With DFT-LDA, we obtain for B2 TiRu in Pm-3m (-1.5% uniaxial strain along [111]) a mean atomic volume of 13.8 Å^3/atom. Experimentally, unstrained TiRu (Pm-3m) has a volume of 14.42 Å³/atom (diffraction). Calculations on Ag$_{7}$Cu intermetallic in P4/mmm (+1% (110) biaxial strain) with r2SCAN meta-GGA yield a mean atomic volume of 16.7 Å^3/atom. Calculations on Sc$_{5}$SbTe$_{4}$ in Immm with DFT (PBEsol) yield an electronic DOS in a window of about ±0.2 eV centered on the Fermi energy of 0.641 states/eV per atom. Calculations on HI$_{3}$ in P2$_{1}$/m (at 1.5 gigapascals) with HSE06+D3 yield a mean atomic volume of 33.9 Å^3/atom.